Computed values

Na₂ZnSnO₄(010) surface in C2/m, 7.9 Å thick
functional: revPBE+U
remark: doubtful: it includes the strain energy of another functional's geometry
γ_surf: 1.06 J/m2

Cu₃TaSe₃S in R3m
functional: PBEsol
heat of formation: -0.52 eV/atom

MnPSeS₂, freestanding sheet
functional: PBE
remark: not the ground state; doubtful: it includes the strain energy of another functional's geometry
mixing energy relative to isostructural MnPSe₃ and MnPS₃ sheets: 7.998 meV per atom

Mo₂SSeTe₂ in P3m1
functional: PBE+D3(BJ)
cell length a: 3.343 Å
c-axis length: 13.01 Å

GeSiCSn in P3m1, (11-20) surface, 7.4 Å film
functional: PBE+D3
remark: doubtful: it includes the strain energy of another functional's geometry
γ_surf: 0.99 J/m2

Ti2SnGeO8 in Immm
functional: PBE
directional harmonic mean hole mass ⟨1/m_h*⟩⁻¹: 1.751 m₀
frequency of the highest optical mode at Γ in the computed cell: 758.4 cm⁻¹

MgZnO₂ in Pm, N-for-O substitution (site 3 of 6), substitution level 1/12
functional: PBEsol
total magnetization of the cell: 0.998 μB
maximum local spin moment: 0.344 μB

Ba6Sr6Pb4S3O in Fmm2
functional: SevenNet-0 (machine-learned potential)
frequency of the highest optical mode at Γ in the computed cell: 296.1 cm⁻¹

Mo₈MnCoPt₂Ni₄ in I4/mmm
functional: PBEsol
volume: 13.3 Å³ per atom

SnSi₃(100) surface in Pmn2₁, H-passivated thin film, t = 8.1 Å
functional: PBEsol
ionization potential: 4.66 eV

HfTa₃ in Cmmm
functional: PBE
D(E) averaged from about 0.2 eV below to about 0.2 eV above E_F: 1.475 states/eV per atom

rock-salt lithium hydride
functional: HSE06@PBE
calculated band gap: 4.02 eV

SnSSe in Cm, freestanding sheet, number of layers: 2
functional: HSE06@PBE
calculated direct band gap: 1.561 eV

InGa₂Al₃As₆ in P1
functional: HSEsol
calculated band gap: 1.46 eV

Ge₃Si₃N₈ in Cc, Al-for-Ge substitution (site 3 of 3), substitution level 1/6
functional: PBEsol
remark: doubtful: it includes the strain energy of another functional's geometry
substitutional energy: -1.28 eV

In4GaAs5 in R3m, (11-20) surface, 8.5 Å film
functional: WC
calculated band gap: 1.02 eV
experiment: In0.8Ga0.2As (alloy, zinc blende, F-43m): band gap 0.56 eV (film, 77 K, photoluminescence)

TaSiC₂ in P3m1, neutral Si vacancy (site 1 of 3), 36-atom host supercell
functional: rVV10
D(E) averaged from about 0.4 eV below to about 0.4 eV above E_F: 0.324 states/eV per atom

Hf3Zr2N5 in R-3m, neutral N vacancy (site 2 of 3), 30-atom cell, from the pure elements
functional: PBE
E_f: 3.03 eV

InTaS₂Se₂ in P2₁/c, As-for-S substitution, with 25% arsenic
functional: PBEsol
cell length a: 6.286 Å
b-axis lattice constant: 6.420 Å
c-axis length: 6.437 Å
average bond length at the dopant site (3 nearest neighbors): 2.569 Å
volume change per atom: 1.999 %

2H-SiC in P63mc
functional: RPBE
calculated band gap: 2.34 eV
experiment: band gap 3.2 eV (2H)

α-cesium lead iodide in Pm-3m
functional: PBE
calculated band gap: 1.48 eV

BaTlSiH(11-20) surface in P3m1, 9.0 Å thick
functional: LDA
CBM depth below vacuum: 3.55 eV

NbMoSe₄ in P-6m2
functional: PBE
D(E) averaged from about 0.4 eV below to about 0.4 eV above E_F: 0.396 states/eV per atom

Mg₂CaCl₆ in C2/m, freestanding sheet, thickness 1 layer
functional: r²SCAN+D3(BJ)
heat of formation: -2.32 eV/atom